r²SCAN+U+rVV10 run on orthorhombic Ti2IBr3 (Pmn21, No. 31) finished: conduction-band effective mass = 5.50 m₀
r2SCAN run on La2Ti3O9 (P-1) finished: shortest Ti–O bond length = 1.77 Å, shortest La–O bond length = 2.35 Å
r²SCAN+rVV10 run on cubic Th3Bi4 (I-43d, No. 220) finished: bulk modulus = 77 GPa
r²SCAN shifted to the HSE06 gap run on tetragonal Tl4PuO5 (I4/m, No. 87) finished: n_o(589 nm) = 2.72, index of refraction along c at a wavelength of 589 nm = 2.61
r2SCAN run on rhombohedral aluminum oxide (R-3, No. 148) finished: pressure coefficient of the band gap dE_g/dP = 49.1 meV/GPa, computed hydrostatic deformation potential of the gap (dE_g/dlnV) = -10.2 eV, computed direct-gap volume deformation potential a_V = -10.8 eV, bulk modulus of elasticity = 207 GPa [measured: Al2O3 (R-3c): bulk modulus = 255 GPa]
r2SCAN run on trigonal RbK3Ru2O8 (P-3m1, No. 164) finished: main component V_zz of the EFG tensor at Rb = -8.67 ×10²¹ V/m², EFG asymmetry parameter η at the Rb site = 0.00, size of the Rb NMR quadrupolar coupling C_Q = 28.0 MHz, maximum rubidium nuclear quadrupole resonance (NQR) frequency = 14.0 MHz, main component V_zz of the EFG tensor at Ru = 0.72 ×10²¹ V/m², EFG asymmetry parameter η at the Ru site = 0.06
r2SCAN run on MgPt3Sn5 (C2/c) finished: ρ × λ (worst axis) = 20.9 ×10⁻¹⁶ Ω m²
r2SCAN run on Sc2CuZn2 (C2/m) finished: computed E_gap = 0.0 eV